First-principles data

| Crystal | Symmetry | Case | Theory | Remark | Calculated electronic band gap [eV] | measured |
|---|---|---|---|---|---|---|
| rhombohedral indium monoselenide | - | [11-20] axis strained by +1.6%, remaining dimensions unchanged | HSE06+D3(BJ)-ATM | - | 0.88 | unstrained InSe (γ, R3m): band gap 1.25 eV (single crystal, 298 K, PL peak energy, exfoliated multilayer flake about 20 nm thick, photoluminescence) |
| trigonal ordered Si$_{0.25}$Ge$_{0.75}$ | P3m1, no. 156 | +3% (0001) biaxial strain, out-of-plane dimension fixed | PBE | - | 0.00 | - |
| Ni2GaAl2 | P3m1 | - | rSCAN | - | 0.00 | - |
| triclinic Pb$_3$PtP$_2$ | P1, no. 1 | - | HSE06 | - | 0.00 | - |
| tetragonal Zr$_2$N$_2$O | I4/mmm, no. 139 | - | PBEsol | - | 1.54 | - |
| 2H delafossite copper indium oxide | - | under biaxial strain of -1% in the (0001) plane | PBEsol | - | 0.38 | - |
| magnesium metagermanate ilmenite | - | - | HSE06@PBE | - | 5.36 | MgGeO3 (Pbca): optical gap 5.68 eV (polycrystal, 295 K, diffuse reflectance) |
| GeSiC2 | R3m | at 4.5 GPa | LDA | - | 0.00 | - |
| tetragonal Ni$_4$MnCo$_2$Fe | P-4m2, no. 115 | - | RPBE | - | 0.00 | - |
| Sc2Ba2CuO6 | I4/mmm | - | r²SCAN | - | 0.00 | - |
| cubic gallium(III) nitride | - | under biaxial strain of +3% in the (001) plane | GW (G0W0@LDA) | - | 2.63 | unstrained GaN (zincblende, F-43m): band gap 3.3 eV (0 K, direct) |
| HfSiO4 | Cmmm | - | GW (G0W0@PBEsol) | - | 3.75 | HfSiO4 (amorphous): band gap 6.0 eV |
| CsTlP2S6 | Imm2 | +2.4% biaxial strain in the (100) plane, other dimensions held | PBEsol | - | 1.70 | - |
| orthorhombic PtRhMo$_2$ | Pmm2, no. 25 | - | LDA | - | 0.00 | - |
| monoclinic ordered CdIn$_{0.5}$Al$_{1.5}$O$_4$ | Cm, no. 8 | - | PBEsol+D3 | - | 1.20 | - |
| Ge3Si3N8 | R3 | +0.8% biaxial strain in the (0001) plane | LDA | - | 3.02 | - |
| tetragonal AlYN$_2$ | P4/mmm, no. 123 | lattice parameters set to YScN$_2$ values | LAK | - | 0.25 | - |
| HgSb3 | I4/mmm | - | vdW-DF-cx | - | 0.00 | - |
| trigonal ordered AlTe$_{0.5}$Se$_{0.25}$S$_{0.25}$ | P3m1, no. 156 | - | GLLB-SC | - | 1.79 | - |
| cubic strontia (SrO) | Fm-3m, no. 225 | lattice parameters set to BaO values | GW (G0W0@PBE) | - | 3.65 | unstrained SrO (NaCl type, Fm-3m): band gap 6.0 eV (approximate) |
| trigonal Y$_2$TiLaO$_6$ | P3m1, no. 156 | - | WC | - | 0.00 | - |
| rhombohedral cadmium zirconate (CdZrO$_3$) | R3c, no. 161 | under biaxial strain of +1% in the (10-10) plane | AM05 | - | 2.54 | - |
| trigonal AlBN$_2$ | P3m1, no. 156 | under biaxial strain of -1.2% in the (0001) plane | GW (G0W0@PBE) | - | 5.42 | - |
| α-quartz GeO2 | P3121 | +1.2% biaxial strain in the (0001) plane | HSE06@PBE | - | 5.25 | unstrained GeO2 (hexagonal, quartz type, P3121): band gap 6.6 eV |
| rocksalt zinc(II) oxide | Fm-3m, no. 225 | - | GW (G0W0@PBEsol) | - | 2.12 | ZnO (wurtzite, P63mc): band gap 3.37 eV (bulk) |
| tetragonal TiNbO$_4$ | I-4m2, no. 119 | - | HSEsol | - | 0.00 | - |
| monoclinic ordered Hf$_{0.25}$Ti$_{0.75}$O$_2$ | P2/m, no. 10 | under biaxial strain of +2.4% in the (001) plane | PBEsol | - | 1.82 | - |
| rhombohedral ordered Ga$_{0.4}$Al$_{0.6}$P$_{0.2}$Sb$_{0.8}$ | R3m, no. 160 | under biaxial strain of -1% in the (0001) plane | PBEsol | doubtful: the gap is so narrow that the bands may be crossed or inverted | 0.03 | - |
| Na2SeO4 | Fddd | +1.6% uniaxial strain along [001] | LDA | - | 3.13 | - |
| trigonal lanthanum scandate (LaScO$_3$) | P3m1, no. 156 | at 4.5 GPa | GW (G0W0@PBE) | - | 5.44 | LaScO3 (Pnma) at ambient pressure: band gap 6.0 eV (onset of optical conductivity) |
| monoclinic Hf$_3$SiO$_8$ | C2/m, no. 12 | - | optB88-vdW | - | 2.79 | - |
| orthorhombic MoW$_2$Si$_6$ | C222, no. 21 | +3% axial strain in the [100] direction | HSE06 | - | 0.34 | - |